Calculated properties

VASP (PBEsol with hybrid band edges) predicts that the 4H polytype of SiC containing 10^19.95 Al dopant atoms/cm³ after growth at 1800 °C in a 10^−1 bar hydrogen ambient with anion share 1 (remark: hydrogen from H2 or its compound with the anion, whichever gives it the lower chemical potential) has a log10 hole carrier concentration (cm-3) of 17.48, an E_A − E_V of 0.354 eV, a log₁₀ of the concentration of compensating charges in cm⁻³ of 17.58 and a supersaturation Δμ of 0.0930 eV.

Our DFT code (PBEsol) gives Si: the Si(001) surface with 6 O added, structure 4507ad an energy relative to the initial configuration of -5.01 eV.

r²SCAN+rVV10 predicts that Cd2Br3 (space group P-3m1) has a calculated density of 5.23 g cm⁻³, an energy relative to competing phases of 29 meV/atom and a cohesion energy of 2.32 eV per atom.

PBE gives intermetallic PtIn₃ (space group Cmce, no. 64) a calculated density of 9.52 g cm⁻³, an energy relative to competing phases of 65 meV/atom, a cohesion energy of 3.41 eV per atom and an electronic DOS g(E_F) of 0.41 per eV per atom.

r²SCAN gives Ge1 La1 Pt1 Si2 (space group P4/nmm, no. 129) a V/N of 19.0 Å^3/atom.

PBE gives MgAg2Cd (space group Fm-3m) a calculated density of 7.74 g cm⁻³, an energy relative to competing phases of -14 meV/atom, a cohesion energy of 2.00 eV per atom and an electronic DOS g(E_F) of 0.28 per eV per atom.

r²SCAN gives CsAuF6 (space group R-3) a calculated density of 5.16 g cm⁻³, an energy relative to competing phases of -147 meV/atom and a cohesion energy of 2.85 eV per atom.

VASP (PBE) and PyCCE gives the NV defect (q = −1) in 3C-SiC with strain components of +1%, +1% and 0% and isotopic fractions of 2.4% carbon-13 and 1.05% silicon-29 an a_iso(¹³C) at C1 of 38.2 MHz, a number of nuclear memories per center of 0.376 and an effective transverse relaxation time T_2* of 2.73 µs.

PBE gives the (100) surface of BaIr2Al2 (space group P4/nmm) an E_vac − E_F of 3.49 eV.

PET-MAD predicts that a (001)-oriented surface of Pt₆Pb₂P (platinum lead phosphide) (space group I4/mmm, no. 139) has an adsorption energy of intact CH₄ from a machine-learned potential, with geometries optimized by the same potential of -0.14 eV and a CH₄ dissociation final-state energy E_FS (adjacent fragments, ML potential energies and geometries) of 1.07 eV.

When YAlO3 (Pnma) is measured, the electronic permittivity is 3.677 (orthorhombic distorted perovskite (Pbnm), single crystal, along a, 300 K, spectroscopic ellipsometry). r²SCAN gives YAP (yttrium orthoaluminate) an electronic part of the relative permittivity at the r²SCAN level of 3.84.

r²SCAN gives the intermetallic La₂LuMg(110) surface (space group Fm3̄m, no. 225) a surface formation energy of 0.85 J m⁻².